| Crystal | Space group | System | Theory | V/N [Å3/atom] | experimental value |
|---|---|---|---|---|---|
| LiPSe2 | Cc | - | GGA-PBE | 22.0 | - |
| orthorhombic Cd2Sn2Se3Te | No. 47 | - | GGA-PBE | 27.0 | - |
| orthorhombic BaSrTi2O6 (BST50) | No. 38 | - | GGA-PBE | 12.9 | - |
| calcite-type vanadium borate | No. 167 | FM ordering | GGA-PBE | 9.2 | VBO3 (R-3c): volume 8.64 Å³/atom (diffraction) |
| Hf3VO8 | C2/m | - | WC | 11.7 | - |
| trigonal TiSi3O8 | No. 156 | biaxially strained by +4.5% in the (10-10) plane | SevenNet-l3i5 (machine-learned potential) | 19.8 | - |
| beta-germanium nitride | - | biaxially strained by +3% in the (0001) plane | GGA-PBE | 13.4 | - |
| trigonal Zn3Mg3S5Se | No. 156 | - | GGA-PBEsol | 21.4 | - |
| monoclinic InSc5N6 | No. 10 | biaxially strained by +2.4% in the (001) plane | GGA-PBEsol | 11.8 | - |
| tetragonal Hf2SrBaO6 | No. 123 | biaxially strained by -2% in the (100) plane | GGA-PBEsol | 13.6 | - |
| monoclinic HgCd5Se6 | No. 8 | -2.4% uniaxial deformation along [100] | Stillinger-Weber (force field) | 27.4 | - |
| cubic NaCsSe | No. 216 | - | r²SCAN | 40.7 | NaCsSe (P4/nmm): volume 33.56 Å³/atom (diffraction) |